formula; symmetry; system; method; remark; result; observed
GdAlO3 perovskite; -; -; HSE06; -; theoretical Eg 6.83 eV; optical gap = 7.08 eV (host exciton energy)
Be2B2O5; Cmc21; -; r2SCAN; -; "modulus of elasticity in shear 151 GPa; elastic modulus 356 GPa"; -
Pr2TaNbO8; C2; -; HSE06; 4f levels left out; theoretical Eg 5.42 eV; -
In5SnSb3Te; P1; -; r2SCAN+rVV10; -; theoretical Eg 0.08 eV; -
NaMoO2; P-1; temperature: 300; Boltzmann equation in r2SCAN; -; "directionally averaged lattice thermal conductivity κL at 300 K from the r2SCAN phonon BTE 13.08 W/(m·K); smallest eigenvalue of the κL tensor at 300 K (r2SCAN-BTE) 7.11 W/(m·K); lattice thermal conductivity anisotropy ratio κ_max/κ_min at 300 K (BTE, r2SCAN) 2.47; mean ratio of phonon line width to phonon frequency at 300 K (DFT-BTE, r2SCAN) 1.05 %; ratio of coherence conductivity κc to total lattice thermal conductivity κL at 300 K (BTE with the r2SCAN functional) 2.68 %"; -
Ir2HgZnIn4; P42/m; temperature: 600, bands: hse06, carriers: holes, doping: 19; phonons at Γ and the response to a field (r2SCAN); -; "zero-frequency dielectric constant ε(0) given to AMSET 30.0; effective POP energy 18 meV"; -
Cs4KNiO4; P21/c; -; r2SCAN+U; -; "ρ_calc 4.13 g/cm^3; decomposition energy ΔEd (compound minus competing phases) 62 meV per atom"; -
RaPb2; P-3m1; -; HSE06 with spin-orbit coupling; -; "energy gap Eg from HSE06 with spin-orbit interaction 0.00 eV; signed inversion gap at the HSE06 level (positive if normal, negative if inverted) -2.96 eV; HSE06 topological band gap 0.00 eV"; -
DyGaO3(01-18) slab; R3m; -; r2SCAN; may be polar; specific surface energy 1.33 J m-2; -
La2YTa3O12; C2/c; -; HSEsol; -; low-frequency dielectric constant 18.7; -
Mg6NbO8; Pmma; gap: G0W0, wavelength: 589, thickness: 500; r2SCAN with independent particles and G0W0's gap, at long wavelengths; -; "n(0) (IPA) 1.85; zero-frequency birefringence at the independent-particle level 0.226"; -
ScWC2; R-3m; -; r2SCAN; -; average volume per atom 11.1 Å3/atom; -